Computed values

- Co1 Mo2 Ni1 in Pmmm: PET-OMat-S (machine-learned potential) (remark: without LO-TO splitting) ω_max(Γ) 238 1/cm
- 2H-MoTe2, -1% biaxial strain in the (0001) plane: rev-vdW-DF2 lattice parameter a 3.499 angstrom, c-axis lattice parameter 14.14 angstrom, D_calc 7.782 g/cm³, mean NN distance 2.725 angstrom, shortest center-to-vertex distance in the Mo coordination polyhedron 2.725 angstrom, distance from Mo to its farthest first-shell neighbor 2.725 angstrom; vs experiment: unstrained MoTe2 (2H, P63/mmc): a = 3.518, c = 13.974 Å (literature diffraction data); unstrained MoTe2 (P63/mmc): density = 7.7 g/cm³
- Ba2OI2 in Cmmm: MACE-MPA-0+D3(BJ) (machine-learned potential) lowest optical phonon frequency at Γ (imaginary shown as negative) 23.46 1/cm
- Mn1 Mo1 Ni2 in P4/mmm: PBE (remark: not the ground state) V/N 12.7 Å^3/atom
- Al1 Ga1 In1 P3 in Pmm2: HSE06 theoretical direct band gap 2.055 eV
- Ba1 O6 Sn1 Sr1 Ti1 in F-43m, at 5 GPa: r²SCAN+rVV10 theoretical band-gap energy 3.67 eV
- Mo1 O6 W1 in P21/m, P21/m order with 33% unlike pairs: rev-vdW-DF2 total energy with respect to the P21/m configuration with 0% unlike-atom pairs -0.357 meV atom⁻¹
- Li2FeNi3O8 in R-3m: LDA net magnetic moment μ 0.01 μ_B/atom
- Cs1 F3 Tl1 in Fm-3m, +1.6% biaxial strain in the (110) plane: HSE06@PBE theoretical band-gap energy 3.38 eV
- Cr3 K1 O8 in C2/m, spins ferromagnetic: rSCAN largest atomic spin magnetic moment 1.833 Bohr magnetons
- Zn2Hg2Se3Te in Pm, +2.4% uniaxial strain along [100]: PET-OMAD-S (machine-learned potential) V/N 27.1 Å^3/atom
- D022 TaGa3, at 3 GPa: PBE lattice parameter a 3.813 angstrom, c-axis lattice parameter 8.693 angstrom, D_calc 10.25 g/cm³, mean NN distance 2.696 angstrom, shortest center-to-vertex distance in the Ta coordination polyhedron 2.696 angstrom, distance from Ta to its farthest first-shell neighbor 2.891 angstrom; vs experiment: TaGa3 (D022, I4/mmm) at ambient pressure: a = 3.796, c = 8.704 Å
- In2 Li1 Pt1 in Fm-3m: PBEsol mean NN distance 2.817 angstrom, lattice parameter a 6.506 angstrom, mean In-site bond distance (CN = 8) 2.817 angstrom
- Mg2ScTaO6 in Pmm2: PBEsol (remark: doubtful: it includes the strain energy of another functional's geometry) E_f -2.74 eV per atom
- SbB5P6 in Amm2: r²SCAN+D3(BJ) (remark: doubtful: it includes the strain energy of another functional's geometry) E_f 0.40 eV per atom
- Al2 S3 in R-3c: PBE (remark: without LO-TO splitting) ω_max(Γ) 394 1/cm
- Nb1 S6 V1 W1, sheet: r2SCAN electronic density of states near the Fermi level (within about 0.2 eV) 0.347 states/eV per atom
- C2 N3 Ti5 in R-3m: PBEsol V/N 9.5 Å^3/atom
- Ge1 Sn1 in I-4m2: WC electronic density of states near the Fermi level (within about 0.2 eV) 0.122 states/eV per atom
- Ge1 Si7 in R3m: PET-OMat-S (machine-learned potential) lowest optical phonon frequency at Γ (imaginary shown as negative) 78.87 1/cm
- LuEu4Hg24 in I-43m: PBE+U net magnetic moment μ 1.00 μ_B/atom
- Br2 Ni1, sheet, on the lattice of NiCl2: PBE largest atomic spin magnetic moment 1.393 Bohr magnetons
- In1 N3 Sc1 Y1 in Cmmm: PBE total-energy difference E − E(ordered I4mm) 9.717 meV atom⁻¹
- Al1 As1 In4 P4 in Imm2: PET-OMat-S (machine-learned potential) V/N 25.8 Å^3/atom